We ran r²SCAN on rhombohedral InGa₃N₂Sb₂ (11-20) (R3m, No. 160) (9.5 Å thick film) and found that its mean distance to the nearest neighbour is 2.199 Å, its distance between the film's outermost nuclei is 9.263 Å and its shortest distance between two atoms is 1.867 Å.

When trigonal PbI₂ (P3m1, No. 156) is calculated with HSE12, the computed smallest direct gap is 3.187 eV. Experimentally, PbI2 (P-3m1) has a band gap of 2.55 eV (a direct gap, at about 4 K, from the exciton series).

We ran HSE06 on a neutral vacancy on the Cu sublattice (V_Cu) (next to 3 Al and 6 Y) in hexagonal YCuAl (P-62m, No. 189) (supercell size: 27 atoms, reference: pure elements) (remark: doubtful: it includes the strain energy of another functional's geometry) and found that its defect formation energy is 1.0 eV.

When a Bi-on-As substitution (Bi_As) in tetragonal CuGa₃As₂Te₂ (P-4m2, No. 115) (substituted fraction x = 1/8) is calculated with HSE06, the computed widest gap near the Fermi level is 0.703 eV and the computed gap between filled and empty levels is 0.703 eV.

We ran r²SCAN+rVV10 on a neutral vacancy on the Ni sublattice (V_Ni) (next to 1 Ge and 11 Ni) in tetragonal Ni₈Ge (I4/mmm, No. 139) (27-atom host supercell) (remark: doubtful: the average over energy may be far from the value at the Fermi level itself, and can even change the other way) and found that its spin polarisation near the Fermi level is -59.32 %.

When orthorhombic K₂Li₂SnTe₄ (Fmm2, No. 42) is calculated with PBEsol, the energy of formation is -0.8 eV/atom.

When K2LiAgTiS4 (P1) is calculated with mBEEF (remark: doubtful: it includes the strain energy of another functional's geometry), the energy of mixing from K2Ag2TiS4 and K2Li2TiS4 in the P1 structure is 9.186 meV/atom.

We ran PBEsol on Cu3AgZn2Ge2Se8 (C2) and found that its energy of mixing from Ag2ZnGeSe4 and Cu2ZnGeSe4 in the I-42m structure is 5.230 meV/atom.

We ran HSE06 on a Cl-on-S substitution (Cl_S) (site 2 of 3) in hexagonal InGaS₃ (P6₁, No. 169) (substituted fraction x = 1/18) and found that its substitution energy is 0.6 eV.

We ran LDA on a neutral vacancy on the In sublattice (V_In) (site 1 of 6) in orthorhombic In₆P₂AsSb₃ (Pmm2, No. 25) (24-atom host supercell) and found that its computed gap between filled and empty levels is 0.000 eV.

When the (110) surface of Ti2CoGa (P4/mmm) (9.8 Å film) is calculated with r²SCAN, the mean distance to the nearest neighbour is 2.535 Å, the distance between the film's outermost nuclei is 7.971 Å and the shortest distance between two atoms is 2.430 Å.

When cubic Fr₃FeF₆ (Fm-3m, No. 225) is calculated with sX-LDA, the computed band gap is 7.1 eV.

When a Zr-on-Co substitution (Zr_Co) (site 1 of 2) in C14 TaCo₂ (substituted fraction x = 1/24) is calculated with r²SCAN, the density of states within about 0.4 eV of the Fermi level is 1.196 states/eV per atom, the spin polarisation near the Fermi level is -17.47 % and the largest spin moment on one atom is 1.742 μB.

We ran vdW-DF3-opt2 on the (001) surface of Rh2Pt5 (C2/m) (12.2 Å film) and found that its work function is 5.6 eV.

We ran MACE-MPA-0 (machine-learned potential) on a neutral vacancy on the vanadium sublattice (v_V) (next to 2 Ni and 6 V) in cubic V₇Ni (Im-3m, No. 229) (Ni-rich limit, 32-atom supercell) and found that its defect formation energy is 2.4 eV.

When monoclinic B₄NP₂As (010) (Cm, No. 8) (7.6 Å thick film) is calculated with HSE06, the computed band gap is 1.8 eV.